Within DFT (PBE), rubidium lanthanum aluminum germanide (RbLaAl2Ge2) in No. 25 is found to have a DOS near E_F (about ±0.2 eV) of 0.482 states/eV per atom.
In2Al2P3Sb in No. 6 was studied in DFT-LDA, where its G_VRH equals 33.76 GPa, its aggregate Young's modulus Y (VRH) equals 86.81 GPa, its Poisson's ratio (Voigt–Reuss–Hill average) equals 0.286, its calculated Vickers hardness (empirical relation) equals 5.098 GPa, its v_L (polycrystal) equals 5.144 km/s and its transverse sound velocity v_t of the polycrystalline aggregate equals 2.818 km/s.
Within PBE+D3(BJ), TeSe5 in No. 5 (-1.2% biaxial strain in the (001) plane) is found to have a largest Te–ligand distance in the first coordination shell of 2.647 Å and an ε_zz (z normal to the (001) plane) of 0.757 %.
Within PBE0@PBE, a 2D slab of Ge2BiSb3Te8 (+2.25% biaxial strain in its plane) (remark: doubtful) is found to have a conduction band minimum below the vacuum level of 4.15 eV.
zinc telluride (ZnTe) in No. 181 (+2.25% biaxial strain in the (0001) plane) was studied in DFT (PBEsol), where its mean atomic volume equals 25.8 Å^3/atom. Experiment gives unstrained ZnTe (F-43m) a volume of 28.08 Å³/atom (diffraction).
Within DFT (PBEsol), CrFeRh2 intermetallic in No. 139 (remark: doubtful) is found to have a density ρ of 10.24 g cm⁻³, a nearest-neighbor distance averaged over all atoms of 2.568 Å, a unit-cell parameter a of 7.522 Å and a lattice constant c of 7.191 Å.
indium arsenide (InAs) in No. 71 was studied in DFT (PBEsol), where its Debye temperature from elastic wave velocities equals 234.7 K. As measured, InAs (F-43m) has a Debye temperature of 248 K.
Within optB88-vdW, wurtzite SiC is found to have a theoretical band gap of 2.44 eV. When SiC (P63mc) is measured, the band gap is 3.3 eV (2H, 298 K, indirect, approximate).